First-principles data

According to r2SCAN meta-GGA, a sheet of WAsBr (+1% biaxial strain in its plane) (remark: doubtful) has an electron affinity of 5.12 eV. At the DFT (PBE) level, Mg2SnSiO6 (space group Cm) (on the lattice of Mg2SiGeO6) shows a mean electron mass of 0.38 m_e. According to HSE06 hybrid DFT, SnGeSe2 (space group Pmn2_1) has a theoretical smallest direct gap of 1.192 eV. At the DFT-LDA level, Ni2PdPtSi4 (space group Pm) shows a density of states within about 0.2 eV of the Fermi level of 0.257 states/eV per atom. At the HSE06 hybrid DFT level, AlRuLa2O6 (space group P4/mmm) shows a net moment of 0.10 μB/atom. According to r2SCAN meta-GGA, Sn4Ge9Si3 (space group P3m1) has an energy of formation of 0.09 eV/atom. According to DFT-LDA, ZrMg2GeO6 (space group R3) has a volume of 10.3 Å³/atom. At the SevenNet-l3i5 (machine-learned potential) level, Ga2NiS2Se2 (space group C2) shows a bulk modulus of 38 GPa. According to EAM (force field), AlTi (space group P-6m2) (+1.6% biaxial strain in the (11-20) plane) has a lowest optical phonon at the zone centre (negative if imaginary) of 73.33 cm⁻¹. According to PBE+D3(BJ), In8CuAg3 (space group C222) (-0.8% uniaxial strain along [100]) has a density of states within about 0.4 eV of the Fermi level of 0.373 states/eV per atom. At the DFT-LDA level, Mo2Sn2S7Se (space group P3m1) (+1% uniaxial strain along [11-20]) shows a density of states within about 0.4 eV of the Fermi level of 0.196 states/eV per atom, an energy relative to the unstrained cell of 0.816 meV/atom and a uniaxial stress, positive in tension of 1.424 GPa. According to DFT (PBEsol), Pd9PtFeMn (space group P3m1) (on the lattice of MnFePtNi9) has a density of states within about 0.4 eV of the Fermi level of 0.932 states/eV per atom, a spin polarisation near the Fermi level of 6.60 % and a largest spin moment on one atom of 3.170 μB. According to DFT (PBEsol), Fe5Ni3 (space group Cmm2) (at 12 GPa) has a spin polarisation near the Fermi level of 2.89 % and a largest spin moment on one atom of 2.365 μB. According to HSE03, rutile TiO2 (space group P42/mnm) (+2.4% biaxial strain in the (001) plane) has a theoretical smallest direct gap of 3.119 eV. When unstrained TiO2 (rutile, P42/mnm) is measured, the smallest direct gap is 3.2 eV. At the DFT (PBE) level, FeBa2As2 (space group Ibam) shows a largest spin moment on one atom of 2.890 μB. At the HSE06 hybrid DFT level, a sheet of SnGeO4 (+1.6% uniaxial strain along a shortest lattice vector) shows a theoretical smallest direct gap of 4.758 eV. According to DFT (PBE), W2ZrHfP4 (space group Pmm2) (-0.75% biaxial strain in the (010) plane) has a volume of 16.2 Å³/atom. According to r2SCAN+rVV10, NbTaK2O6 (space group P4/mmm) (+3.6% shear strain between [100] and [001]) has a theoretical band gap of 1.83 eV. In experiments on unstrained KTa0.5Nb0.5O3 (alloy), the band gap is 3.6 eV. At the rev-vdW-DF2 level, Li2SiO3 (space group Cmc2_1) (-3.6% biaxial strain in the (001) plane) shows a volume of 9.5 Å³/atom. In experiments on unstrained Li2SiO3 (Cmc21), the volume is 9.83 Å³/atom (298 K, diffraction). At the PET-OMAD-S (machine-learned potential) level, Al2AsSb (space group R3m) (+2% biaxial strain in the (11-20) plane, other dimensions held) shows a lowest optical phonon at the zone centre (negative if imaginary) of 64.35 cm⁻¹. At the DFT (PBEsol) level, 21R-SiC (space group R3m) (-2% uniaxial strain along [1-100]) shows a lattice constant a of 3.038 Å, a lattice constant c of 52.98 Å, a density of 3.261 g/cm³, a mean distance to the nearest neighbour of 1.867 Å, a shortest distance from Si to its first shell of neighbours of 1.867 Å and a longest distance from Si to its first shell of neighbours of 1.892 Å. When unstrained SiC (21R, R3m) is measured, a = 3.073, c = 52.78 Å. When unstrained SiC (α (mainly 6H), P63mc) is measured, the density is 3216 kg/m³, or 3.216 g/cm³ (ceramic, hot-pressed, Al-based sintering aid). According to DFT (PBE), fcc Fe (space group Fm-3m) (remark: not the ground state) has a volume of 10.5 Å³/atom. As measured, it has a volume of 11.58 Å³/atom (diffraction). According to PBE+D3(BJ), 1T-TiSe2 (space group P-3m1) has a density of states within about 0.2 eV of the Fermi level of 0.316 states/eV per atom and a mean Fermi velocity of 4.181 10⁵ m/s. According to PET-MAD-S 1.6 (machine-learned potential), BaSrF2I2 (space group R-3m) has a volume of 32.0 Å³/atom. According to optB88-vdW, face-centered cubic Ag has a volume of 17.7 Å³/atom. When it is measured, the volume is 17.06 Å³/atom (diffraction). At the DFT (PBEsol) level, SnSi2CGe2 (space group I-4m2) shows a lowest optical phonon at the zone centre (negative if imaginary) of 41.35 cm⁻¹. According to PBE+U, SrEu4O5 (space group I4/m) has a lattice constant a of 8.189 Å and a lattice constant c of 5.179 Å. According to DFT (PBE), Cr6YGe5Si (space group Cmcm) has a net moment of 0.00 μB/atom. At the vdW-DF-C09 level, a sheet of Bi2SnTe4 shows an energy of formation of -0.20 eV/atom. At the PBE0 level, SnZrHfO6 (space group P3m1) shows a theoretical smallest direct gap of 5.279 eV. At the LAK level, HfGeO4 (space group I41/a) (at 5 GPa) shows a volume of 10.3 Å³/atom. In the lab, HfGeO4 (I41/a) at ambient pressure shows a volume of 10.34 Å³/atom (diffraction). At the DFT (PBE) level, Pt2Pd (space group P-3m1) shows a density of states within about 0.2 eV of the Fermi level of 1.902 states/eV per atom and a mean Fermi velocity of 3.355 10⁵ m/s.